In experiments on TeO2 (alpha-TeO2 (paratellurite), P41212), the smallest direct gap is 3.79 eV (powder, diffuse reflectance spectroscopy). In experiments on TeO2 (α, P41212), the optical gap is 3.75 eV.
Task: estimate the HSE06 hybrid DFT result for TeO2 [Ima2].
Answer: computed direct band gap 4.03 eV, computed band gap in the presence of spin-orbit coupling 3.78 eV and computed minimum direct band gap with spin-orbit coupling 3.91 eV

Q: What does r2SCAN+rVV10 give for C16H24Br2O8 [P-1]?
A: The computed direct band gap is 3.33 eV.

Q: What does HSE06 hybrid DFT give for Na2Li2PbO4 [C2/m]?
A: The computed direct band gap is 3.02 eV, the computed band gap in the presence of spin-orbit coupling is 2.88 eV and the computed minimum direct band gap with spin-orbit coupling is 3.02 eV.

Task: estimate the HSE06 hybrid DFT result for K2MgZnF6 [P4/mmm].
Answer: computed direct band gap 8.21 eV and computed band gap in the presence of spin-orbit coupling 7.64 eV

Task: estimate the HSE06 hybrid DFT result for ReH2Br6 [P2_1/c].
Answer: computed direct band gap 2.43 eV

Task: estimate the HSE06 hybrid DFT result for RbAgTe [Pmma].
Answer: computed direct band gap 1.93 eV, computed band gap in the presence of spin-orbit coupling 1.88 eV and computed minimum direct band gap with spin-orbit coupling 1.88 eV

Q: What does HSE06 hybrid DFT give for RbAg2AsO4 [I-42m]?
A: The computed direct band gap is 2.83 eV and the computed band gap in the presence of spin-orbit coupling is 2.06 eV.

Task: estimate the HSE06 hybrid DFT result for CsSr2UO5 [Immm].
Answer: computed direct band gap 3.75 eV

Q: What does HSE06 hybrid DFT give for LaPmPdSe3 [P2_1/m] (remark: 4f levels left out)?
A: The computed direct band gap is 0.41 eV.

Task: estimate the HSE06 hybrid DFT result for KCu(CO3)F [Pmc2_1].
Answer: computed direct band gap 3.82 eV

Task: estimate the r2SCAN+rVV10 result for RhI2Br [C2/m].
Answer: computed direct band gap 1.22 eV and computed band gap in the presence of spin-orbit coupling 1.03 eV

Task: estimate the r2SCAN+U result for CrHfSnO6 [P-31c].
Answer: computed direct band gap 0.61 eV and computed band gap in the presence of spin-orbit coupling 0.36 eV